DFT results

Formula; Symmetry; Case; expt.; Theory; Result
potassium (K); Im-3m, cubic; at 6 GPa; "K (bcc, Im-3m) at ambient pressure: a = 5.34 Å (298 K); K (cubic, Im-3m) at ambient pressure: density = 862 kg/m³ (298 K)"; DFT (PBEsol); "unit-cell edge length a 4.318 Å; density ρ 1.613 g/cc; average nearest-neighbor distance ⟨d_NN⟩ 3.739 Å; minimum distance from K to its nearest neighbors 3.739 Å; largest K–ligand distance in the first coordination shell 3.739 Å; relative volume variation -43.08 %"
zinc blende gallium arsenide; -; -; a = 5.65 Å (unstrained), density = 5.34 g/cm³ (single crystal); DFT (PBEsol); "unit-cell edge length a 5.663 Å; density ρ 5.290 g/cc; average nearest-neighbor distance ⟨d_NN⟩ 2.452 Å"
CdZnSe2; P-4m2; -; -; DFT (PBEsol); "unit-cell edge length a 4.125 Å; c 5.919 Å; density ρ 5.535 g/cc; average nearest-neighbor distance ⟨d_NN⟩ 2.500 Å"
AlBP2; P3m1; -3% uniaxial strain along [1-100]; -; DFT (PBEsol); "unit-cell edge length a 3.415 Å; c 6.010 Å; density ρ 2.679 g/cc; average nearest-neighbor distance ⟨d_NN⟩ 2.063 Å; minimum distance from B to its nearest neighbors 1.975 Å; largest B–ligand distance in the first coordination shell 2.097 Å"
rock salt lead selenide; Fm-3m, cubic; -; a = 6.12 Å (cubic, 298 K), density = 8.1 g/cm³ (clausthalite, cubic, single crystal); DFT (PBEsol); "unit-cell edge length a 6.102 Å; density ρ 8.367 g/cc; average nearest-neighbor distance ⟨d_NN⟩ 3.051 Å"
hcp Hf; P63/mmc; -; a = 3.206, c = 5.087 Å (α, hcp, 298 K), density = 13.2 g/cm³ (293 K); DFT (PBEsol); "unit-cell edge length a 3.157 Å; c 4.989 Å; density ρ 13.77 g/cc; average nearest-neighbor distance ⟨d_NN⟩ 3.089 Å; minimum distance from Hf to any other atom 3.089 Å"
RbLaS2; R-3m, rhombohedral; -; a = 4.292, c = 22.89 Å (α-NaFeO2 type, X-ray diffraction); DFT (PBEsol); "unit-cell edge length a 4.266 Å; c 22.64 Å; density ρ 4.028 g/cc; average nearest-neighbor distance ⟨d_NN⟩ 3.001 Å"
zinc blende silicon carbide; -; -; a = 4.36 Å (3C, 300 K), density = 3.2 g/cm³ (3C, 300 K); DFT (PBEsol); "unit-cell edge length a 4.364 Å; density ρ 3.204 g/cc; average nearest-neighbor distance ⟨d_NN⟩ 1.890 Å; minimum distance from Si to its nearest neighbors 1.890 Å; largest Si–ligand distance in the first coordination shell 1.890 Å"
tetragonal hafnium dihydride; -; +1.6% biaxial strain in the (001) plane; unstrained HfH2 (tetragonal, I4/mmm): a = 4.882 Å (298 K, face-centred tetragonal cell), density = 11.4 g/cm³ (298 K); DFT (PBEsol); "unit-cell edge length a 3.522 Å; c 4.142 Å; density ρ 11.67 g/cc; average nearest-neighbor distance ⟨d_NN⟩ 2.043 Å; minimum distance from H to its nearest neighbors 2.043 Å; largest H–ligand distance in the first coordination shell 2.071 Å"
AlB2-type yttrium diboride; P6/mmm, hexagonal; -; a = 3.298, c = 3.843 Å (hexagonal), density = 5.05 g/cm³ (AlB2 type, calculated from the unit cell); DFT (PBEsol); "unit-cell edge length a 3.274 Å; c 3.820 Å; density ρ 5.175 g/cc; average nearest-neighbor distance ⟨d_NN⟩ 2.156 Å"
rock-salt SrSe; Fm-3m; at 8 GPa; "SrSe (Fm-3m) at ambient pressure: density = 4.54 g/cm³; SrSe (rock salt, Fm-3m) at ambient pressure: a = 6.246 Å"; DFT (PBEsol); "unit-cell edge length a 5.924 Å; density ρ 5.322 g/cc; average nearest-neighbor distance ⟨d_NN⟩ 2.962 Å; minimum distance from Se to its nearest neighbors 2.962 Å; largest Se–ligand distance in the first coordination shell 2.962 Å; relative volume variation -12.35 %"
B3 aluminum antimonide; -; -; a = 6.11 Å (zincblende), density = 4.26 g/cm³ (300 K); DFT (PBEsol); "unit-cell edge length a 6.155 Å; density ρ 4.236 g/cc; average nearest-neighbor distance ⟨d_NN⟩ 2.665 Å; minimum distance from Sb to its nearest neighbors 2.665 Å; largest Sb–ligand distance in the first coordination shell 2.665 Å"
calcium cyanamide (CaCN2); R-3m, rhombohedral; -0.8% biaxial strain in the (0001) plane; "unstrained CaCN2 (F5_1 type, R-3m): a = 3.68, c = 14.88 Å; unstrained CaCN2 (trigonal, R-3m): density = 2.29 g/cm³ (293 K)"; DFT (r2SCAN); "unit-cell edge length a 3.659 Å; c 14.89 Å; density ρ 2.311 g/cc; average nearest-neighbor distance ⟨d_NN⟩ 1.536 Å; minimum distance from Ca to its nearest neighbors 2.456 Å; largest Ca–ligand distance in the first coordination shell 2.456 Å"
ordered Cd0.5Zn0.5S; R3m, rhombohedral; -; -; DFT (PBEsol); "unit-cell edge length a 3.939 Å; c 19.55 Å; density ρ 4.589 g/cc; average nearest-neighbor distance ⟨d_NN⟩ 2.370 Å"
B2 AgCd; -; -; a = 3.33 Å (β', CsCl type, 298 K); DFT (PBEsol); "unit-cell edge length a 3.307 Å; density ρ 10.12 g/cc; average nearest-neighbor distance ⟨d_NN⟩ 2.864 Å; minimum distance from Ag to its nearest neighbors 2.864 Å; largest Ag–ligand distance in the first coordination shell 2.864 Å"
C40 CrSi2; P6222; -; a = 4.431, c = 6.371 Å (hexagonal), density = 4.98 g/cm³ (300 K); DFT (PBEsol); "unit-cell edge length a 4.367 Å; c 6.316 Å; density ρ 5.167 g/cc; average nearest-neighbor distance ⟨d_NN⟩ 2.453 Å"
PtCu3; Pm-3m, cubic; -; a = 3.682 Å (ordered Cu3Au type); DFT (PBEsol); "unit-cell edge length a 3.667 Å; density ρ 12.99 g/cc; average nearest-neighbor distance ⟨d_NN⟩ 2.593 Å; minimum distance from Cu to its nearest neighbors 2.593 Å; largest Cu–ligand distance in the first coordination shell 2.593 Å"
α-magnesium antimonide; -; at 1 GPa; "Mg3Sb2 (La2O3 type (D5_2), P-3m1) at ambient pressure: a = 4.57, c = 7.23 Å; Mg3Sb2 (hexagonal, P-3m1) at ambient pressure: density = 4 g/cm³"; DFT (PBEsol); "unit-cell edge length a 4.524 Å; c 7.131 Å; density ρ 4.157 g/cc; average nearest-neighbor distance ⟨d_NN⟩ 2.858 Å; minimum distance from Mg to its nearest neighbors 2.809 Å; largest Mg–ligand distance in the first coordination shell 3.223 Å"
half-Heusler ScNiSb; -; at 2.5 GPa; ScNiSb (half-Heusler, MgAgAs type, F-43m) at ambient pressure: a = 6.076 Å (300 K, powder X-ray diffraction); DFT (PBEsol); "unit-cell edge length a 5.994 Å; density ρ 6.952 g/cc; average nearest-neighbor distance ⟨d_NN⟩ 2.595 Å; minimum distance from Ni to its nearest neighbors 2.595 Å; largest Ni–ligand distance in the first coordination shell 2.595 Å; relative volume variation -2.065 %"
A15 Mo3Ga; -; -; a = 4.943 Å (β-W type); DFT (PBEsol); "unit-cell edge length a 4.912 Å; density ρ 10.02 g/cc; average nearest-neighbor distance ⟨d_NN⟩ 2.528 Å"
BaCu2Se2; I4/mmm, tetragonal; -1% biaxial strain in the (001) plane; unstrained BaCu2Se2 (I4/mmm): a = 4.04, c = 13.185 Å (diffraction); DFT (r2SCAN); "unit-cell edge length a 4.000 Å; c 13.29 Å; density ρ 6.593 g/cc; average nearest-neighbor distance ⟨d_NN⟩ 2.673 Å; minimum distance from Se to its nearest neighbors 2.499 Å; largest Se–ligand distance in the first coordination shell 2.499 Å"
AlB2-type zirconium diboride; -; -; a = 3.167 Å (AlB2 type), density = 6.1 g/cm³ (hexagonal, hP3); DFT (PBEsol); "unit-cell edge length a 3.154 Å; c 3.508 Å; density ρ 6.199 g/cc; average nearest-neighbor distance ⟨d_NN⟩ 2.057 Å; minimum distance from B to its nearest neighbors 1.821 Å; largest B–ligand distance in the first coordination shell 1.821 Å"
Ta2NbN3; P-6, hexagonal; -; -; DFT (PBEsol); "unit-cell edge length a 5.185 Å; c 2.896 Å; density ρ 12.24 g/cc; average nearest-neighbor distance ⟨d_NN⟩ 2.073 Å"
cassiterite (tin dioxide); -; -; a = 4.72, c = 3.18 Å (powder, room-temperature XRD), density = 7 g/cm³ (cassiterite, synthetic); DFT (PBEsol); "unit-cell edge length a 4.773 Å; c 3.216 Å; density ρ 6.830 g/cc; average nearest-neighbor distance ⟨d_NN⟩ 2.067 Å; average distance from Sn to its 6 nearest neighbors 2.071 Å"
vacancy-ordered double perovskite Cs2SnCl6; Fm-3m; at 3 GPa; Cs2SnCl6 (K2PtCl6 type (J1_1), Fm-3m) at ambient pressure: a = 10.37 Å; DFT (PBEsol); "unit-cell edge length a 9.821 Å; density ρ 4.187 g/cc; average nearest-neighbor distance ⟨d_NN⟩ 2.665 Å; minimum distance from Cl to its nearest neighbors 2.434 Å; largest Cl–ligand distance in the first coordination shell 2.434 Å; relative volume variation -14.47 %"
rock salt barium sulfide; Fm-3m, cubic; at 1.5 GPa; "BaS (Fm-3m) at ambient pressure: a = 6.388 Å (diffraction); BaS (cubic, Fm-3m) at ambient pressure: density = 4.25 g/cm³ (298 K)"; DFT (PBEsol); "unit-cell edge length a 6.268 Å; density ρ 4.569 g/cc; average nearest-neighbor distance ⟨d_NN⟩ 3.134 Å; minimum distance from Ba to its nearest neighbors 3.134 Å; largest Ba–ligand distance in the first coordination shell 3.134 Å; relative volume variation -2.954 %"
B1 zinc oxide; -; -; a = 4.275 Å (rocksalt, high-pressure phase, zero-pressure cell, X-ray diffraction), density = 6.91 g/cm³ (rock salt); DFT (PBEsol); "unit-cell edge length a 4.274 Å; density ρ 6.923 g/cc; average nearest-neighbor distance ⟨d_NN⟩ 2.137 Å; minimum distance from O to its nearest neighbors 2.137 Å; largest O–ligand distance in the first coordination shell 2.137 Å"
KO3Br; R3m, rhombohedral; +2.4% biaxial strain in the (0001) plane; "unstrained KO3Br (KO3Br type, R3m): a = 6.015, c = 8.142 Å; unstrained KO3Br (R3m): density = 3.27 g/cm³"; DFT (r2SCAN); "unit-cell edge length a 6.098 Å; density ρ 3.246 g/cc; average nearest-neighbor distance ⟨d_NN⟩ 1.923 Å; minimum distance from K to its nearest neighbors 2.919 Å; largest K–ligand distance in the first coordination shell 3.103 Å; ε_zz (z normal to the (0001) plane) -2.892 %"
ordered Mg0.5Zn0.5O; R-3m, rhombohedral; -; -; DFT (PBEsol); "unit-cell edge length a 3.007 Å; c 14.62 Å; density ρ 5.295 g/cc; average nearest-neighbor distance ⟨d_NN⟩ 2.111 Å"
fcc silver; -; at 20 GPa; "Ag (cubic, Fm-3m) at ambient pressure: density = 10.49 g/cm³; Ag (fcc, Fm-3m) at ambient pressure: a = 4.09 Å"; DFT (PBEsol); "unit-cell edge length a 3.896 Å; density ρ 12.12 g/cc; average nearest-neighbor distance ⟨d_NN⟩ 2.755 Å; minimum distance from Ag to its nearest neighbors 2.755 Å; largest Ag–ligand distance in the first coordination shell 2.755 Å; relative volume variation -11.25 %"
zinc blende mercury telluride; -; -; a = 6.461 Å (zinc-blende), density = 8.079 g/cm³ (single crystal, 290 K); DFT (PBEsol); "unit-cell edge length a 6.517 Å; density ρ 7.875 g/cc; average nearest-neighbor distance ⟨d_NN⟩ 2.822 Å; average distance from Hg to its 4 nearest neighbors 2.822 Å"
GaAlBAs3; P3m1, trigonal; -; -; DFT (PBEsol); "unit-cell edge length a 3.795 Å; c 9.476 Å; density ρ 4.668 g/cc; average nearest-neighbor distance ⟨d_NN⟩ 2.265 Å; minimum distance from Al to its nearest neighbors 2.389 Å; largest Al–ligand distance in the first coordination shell 2.439 Å"